DFT results

trigonal Al₄In₂P₃As₃ (P3m1)
functional: MACE-MPA-0 (machine-learned potential)
elastic stiffness constant C44: 25.46 GPa
Poisson's ratio (Voigt–Reuss–Hill average): 0.318
theoretical Vickers hardness (Hv, empirical model): 4.696 GPa
aggregate compressional wave velocity VP: 5.529 km s⁻¹
S-wave velocity of the polycrystalline material: 2.857 km s⁻¹
Debye temperature derived from elastic moduli: 331.1 K

orthorhombic AgScBaSe₃ (Cmcm)
functional: r2SCAN+D3(BJ)
directional harmonic mean hole mass ⟨1/mh*⟩⁻¹: 0.438 m0

Cu3Au-type Mn₃Ge, +1% biaxial strain in the (001) plane
functional: optB86b-vdW
cell volume per atom: 11.9 Å^3/atom

ottemannite (Sn₂S₃) (Pnma), +1.5% uniaxial strain along [010]
functional: PBEsol0
lowest ω_opt(Γ) (< 0 if imaginary): 31.35 cm⁻¹

La2InGa3Al4 (Amm2), -1.6% uniaxial strain along [001]
functional: HSE06 hybrid DFT
computed E_gap: 0.00 eV

monoclinic HgCN₂ (P2₁/c), +1.2% uniaxial strain along [001]
functional: rVV10
E_strain: 0.160 meV/atom
uniaxial tensile stress (negative in compression): 0.260 GPa

orthorhombic AlS (Pnnm)
functional: HSE06 hybrid DFT
computed E_gap: 2.68 eV

La3Y3Hg3Mg2Al (Imm2)
functional: r2SCAN meta-GGA
formation energy: -0.39 eV atom⁻¹

alpha-BeO
functional: SG4
computed E_gap: 7.43 eV
experiment: band gap 10.4 eV

NbPt3 (I4/mmm)
functional: DFT (PBEsol)
cell volume per atom: 15.4 Å^3/atom
experiment: NbPt3 (P21/m): volume 15.35 Å³/atom (diffraction)

tetragonal Mg₃BN₃ (P4/mmm)
functional: LMBJ
computed minimum vertical band gap: 1.372 eV

trigonal Al₃In₃NP₅ (P3m1), +1.5% uniaxial strain along [1-100]
functional: HSE06 hybrid DFT
computed minimum vertical band gap: 0.271 eV
E_strain: 1.864 meV/atom
uniaxial tensile stress (negative in compression): 1.826 GPa

trigonal InAu₉Sb₂ (P-3m1)
functional: rVV10
formation energy: 0.02 eV atom⁻¹

orthorhombic ordered Cd₀.₅Mg₀.₅Te (Pmm2)
functional: HSE06 hybrid DFT
formation energy: -0.82 eV atom⁻¹

tetragonal CuNiTe (P4/nmm)
functional: HSE06 hybrid DFT
elastic stiffness constant C33: 176.3 GPa
elastic stiffness constant C44: 35.96 GPa
Poisson's ratio (Voigt–Reuss–Hill average): 0.338
aggregate compressional wave velocity VP: 4.162 km s⁻¹
S-wave velocity of the polycrystalline material: 2.059 km s⁻¹
Debye temperature derived from elastic moduli: 273.2 K

trigonal CoSrO₆Br (P312), +0.5% uniaxial strain along [0001]
functional: r2SCAN meta-GGA
static dielectric constant κ: 10.1

monoclinic SnZnKRb (P2₁/m), +3.6% biaxial strain in the (001) plane
functional: CHGNet 0.3.0+D3(BJ) (machine-learned potential)
remark: doubtful: it relaxed to a cell whose proportions differ from the given one's by over 8%
cell volume per atom: 35.7 Å^3/atom

monoclinic BiAgO₂ (P2₁/m)
functional: RS-DDH
computed E_gap: 2.55 eV

tetragonal Bi₂O₂Se (I4/mmm)
functional: N12
formation energy: -1.01 eV atom⁻¹
experiment: formation enthalpy -438 kJ/mol (give or take 0.035, at 298 K, from decomposition pressures)

Ge6S5Te (C2/m)
functional: DFT (PBEsol)
cell volume per atom: 20.2 Å^3/atom

orthorhombic Si₃CSn₂ (Imm2), -0.75% biaxial strain in the (100) plane
functional: HSE06 hybrid DFT
computed E_gap: 0.00 eV

Ba2Ir (P63mc)
functional: r2SCAN meta-GGA
electronic density of states near the Fermi level (within about 0.2 eV): 0.663 states/eV per atom
direction-averaged Drude plasma frequency: 2.575 eV
intraband plasma energy for polarisation parallel to the basal plane: 2.465 eV
free-carrier plasma energy in the c direction: 2.782 eV
⟨ρλ⟩ (orientational average): 29.63 10⁻¹⁶ Ω m²
ρλ figure of merit for basal-plane transport: 33.05 10⁻¹⁶ Ω m²

trigonal Ga₂In₂NSb₃ (P3m1), on the lattice of In2Al2NSb3
functional: HSE06 hybrid DFT
electronic density of states near the Fermi level (within about 0.2 eV): 0.113 states/eV per atom

LaCuGe2 (R-3m)
functional: DFT-LDA
electronic density of states near the Fermi level (within about 0.2 eV): 0.273 states/eV per atom
Fermi-surface average of vF: 4.654 10⁵ m/s

trigonal Sn₂MgTe₃ (P-3m1)
functional: r2SCAN meta-GGA
cell volume per atom: 30.5 Å^3/atom

trigonal Ga₂CuPt₂ (P-3m1)
functional: HISS
electronic density of states near the Fermi level (within about 0.2 eV): 0.317 states/eV per atom

half-Heusler IrHfSb (F-43m)
functional: AK13
remark: doubtful
direction-averaged optical dielectric constant: 14.65
polarization-averaged long-wavelength refractive index: 3.828

BaPt2Cu4 (I4/mmm)
functional: DFT (PBEsol)
elastic stiffness constant C33: 250.2 GPa
elastic stiffness constant C44: 35.82 GPa
Poisson's ratio (Voigt–Reuss–Hill average): 0.344
aggregate compressional wave velocity VP: 4.061 km s⁻¹
S-wave velocity of the polycrystalline material: 1.980 km s⁻¹
Debye temperature derived from elastic moduli: 263.8 K

La5YO9 (P31m)
functional: DFT-LDA
computed E_gap: 3.78 eV

rhombohedral IrSrGe₂ (R-3m)
functional: HSE06 hybrid DFT
remark: doubtful: it includes the strain energy of another functional's geometry
formation energy: -0.56 eV atom⁻¹

Mg2Al3InO8 (Cm)
functional: HSE06 hybrid DFT
formation energy: -2.66 eV atom⁻¹

orthorhombic In₃Sc₄N₇ (Immm)
functional: r2SCAN meta-GGA
remark: doubtful
directional harmonic mean hole mass ⟨1/mh*⟩⁻¹: 0.491 m0